the (100) tetragonal LaPd2Ge2 surface in I4/mmm, No. 139 (film 6.6 angstroms in thickness) was studied in DFT (PBE), where its surface energy equals 1.17 J/m². Cd2SSe in Pmn21 was studied in LAK (remark: doubtful: it includes the strain energy of another functional's geometry), where its energy of formation equals -0.87 eV per atom. Within DFT (PBE), tetragonal Ba3AlNbO7 in I4mm, No. 107 is found to have a calculated gap between filled and empty levels of 0.169 eV. orthorhombic Zr2GaSb in Amm2, No. 38 was studied in PET-OMAD-S (machine-learned potential) (remark: without LO-TO splitting), where its top optical phonon equals 223 cm⁻¹. Within PBE+D3(BJ), a neutral S-on-Mo antisite (next to 3 S and 3 Se) in Mo2S2SeTe in P3m1 (24-atom cell) is found to have a calculated gap between filled and empty levels of 0.000 eV. Sr2NCl in R-3m was studied in rev-vdW-DF2, where its calculated widest gap near the Fermi level equals 1.903 eV and its calculated gap between filled and empty levels equals 1.903 eV. Within RPBE, the (11-20) hexagonal CoAg surface in P-6m2, No. 187 (film 5.4 angstroms in thickness) is found to have a density of states within about 0.2 eV of the Fermi level of 1.179 states/eV per atom, a spin polarisation near the Fermi level of -73.57 % and a largest spin moment on one atom of 1.850 μB. Within DFT (PBE), the (100) orthorhombic RhIrO4 surface in Cmmm, No. 65 (film 12.8 angstroms in thickness) is found to have a work function of 6.37 eV. A neutral iodine-on-bromine antisite (IBr) in rhombohedral NiBrI in R3m, No. 160 (24-atom cell, chemical potentials of the pure elements) was studied in SevenNet-l3i5 (machine-learned potential) (remark: doubtful: it includes the strain energy of another functional's geometry), where its defect formation energy equals 0.43 eV. A neutral vacant carbon site (VC) in rhombohedral ZrNbC2 in R-3m, No. 166 (28-atom cell, chemical potentials of the pure elements) was studied in DFT (PBEsol), where its defect formation energy equals 0.51 eV. Within r2SCAN meta-GGA, the (010) surface of SnSi5 in Imm2 (5.9 Å film, hydrogen-capped) is found to have a distance between the film's outermost nuclei other than H of 4.174 Å and a shortest distance between two atoms other than H of 2.340 Å. rhombohedral ordered HgS0.2Se0.4Te0.4 in R3m, No. 160 was studied in PET-MAD-S 1.6 (machine-learned potential), where its lowest optical phonon at the zone centre (negative if imaginary) equals 15.26 cm⁻¹. BaZrO3 in Imma was studied in MACE-MPA-0 (machine-learned potential), where its volume equals 15.4 Å³ per atom. As measured, BaZrO3 (Pm-3m) has a volume of 14.73 Å³/atom (diffraction). Within DFT (PBE), the (001) tetragonal W2Mo surface in I4/mmm, No. 139 (film 18.9 angstroms in thickness) is found to have a surface energy of 4.25 J/m². cubic W in Im-3m, No. 229 was studied in WC, where its density of states within about 0.2 eV of the Fermi level equals 0.468 states/eV per atom and its mean Fermi velocity equals 8.275 10⁵ m/s. the (010) orthorhombic TiNbSi2 surface in Immm, No. 71 (film 4.5 angstroms in thickness) was studied in rev-vdW-DF2, where its density of states within about 0.2 eV of the Fermi level equals 0.587 states/eV per atom.